At the PET-OMat-S (machine-learned potential) level, rhombohedral Rb₃AuC₄N₄ (space group No. 161) (remark: without LO-TO splitting) shows an ω_max(Γ) of 2116 cm-1.

According to GGA-PBEsol, trigonal In₂GaP₂As (space group No. 156) (remark: without LO-TO splitting) has an ω_max(Γ) of 328 cm-1.

According to GGA-PBEsol, rhombohedral RaCaSe₂ (space group No. 166) (keeping the RaPbSe₂ lattice) (remark: without LO-TO splitting) has an ω_max(Γ) of 184 cm-1.

At the LDA+U level, tetragonal Au₃PSe₄ (space group No. 121) (remark: without LO-TO splitting) shows an ω_max(Γ) of 319 cm-1.

At the r²SCAN level, monoclinic VRh (space group No. 10) (+2% (001) biaxial strain, out-of-plane dimension fixed) (remark: without LO-TO splitting) shows an ω_max(Γ) of 278 cm-1.

According to r²SCAN, monoclinic Hf₄NbVC₆ (space group No. 12) (remark: without LO-TO splitting) has an ω_max(Γ) of 722 cm-1.

According to r²SCAN, tetragonal VCo₂Zn (space group No. 123) (remark: without LO-TO splitting) has an ω_max(Γ) of 295 cm-1.

At the GGA-PBEsol level, rhombohedral Na₂MgHgF₆ (space group No. 146) (-1% strain applied along the [11̄00] axis) (remark: without LO-TO splitting) shows an ω_max(Γ) of 448 cm-1.

According to PET-OMat-S (machine-learned potential), orthorhombic Ba₂Ga₃Sn (space group No. 25) (remark: without LO-TO splitting) has an ω_max(Γ) of 200 cm-1.

At the GGA-PBEsol level, orthorhombic CoIrGe₂ (space group No. 31) (remark: without LO-TO splitting) shows an ω_max(Γ) of 287 cm-1.

According to GGA-PBEsol, rhombohedral Ag₂GeTeO₆ (space group No. 146) (keeping the Ag₂SiTeO₆ lattice) (remark: without LO-TO splitting) has an ω_max(Γ) of 671 cm-1.

At the r²SCAN level, orthorhombic V₂MoO₈ (space group No. 35) ((001) in-plane biaxial strain of +1%) (remark: without LO-TO splitting) shows an ω_max(Γ) of 991 cm-1.

At the GGA-PBEsol level, orthorhombic strontium peroxide (space group No. 63) (+2.25% strain applied along the [001] axis) (remark: without LO-TO splitting) shows an ω_max(Γ) of 903 cm-1. As measured, unstrained SrO2 (I4/mmm) has a highest zone-centre phonon of 865 cm⁻¹ (powder, Raman).

At the PET-MAD-S 1.6 (machine-learned potential) level, orthorhombic Ag₄Zn₂InGa (space group No. 65) (uniaxial ε_[001] = +1.5%, ε⊥ = 0) (remark: without LO-TO splitting) shows an ω_max(Γ) of 165 cm-1.

At the GGA-PBEsol level, tetragonal NiCuZnAl (space group No. 99) (remark: without LO-TO splitting) shows an ω_max(Γ) of 320 cm-1.

According to PET-MAD-S 1.6 (machine-learned potential), Ti3MoIn2 (space group P4/mmm) (remark: without LO-TO splitting) has an ω_max(Γ) of 287 cm-1.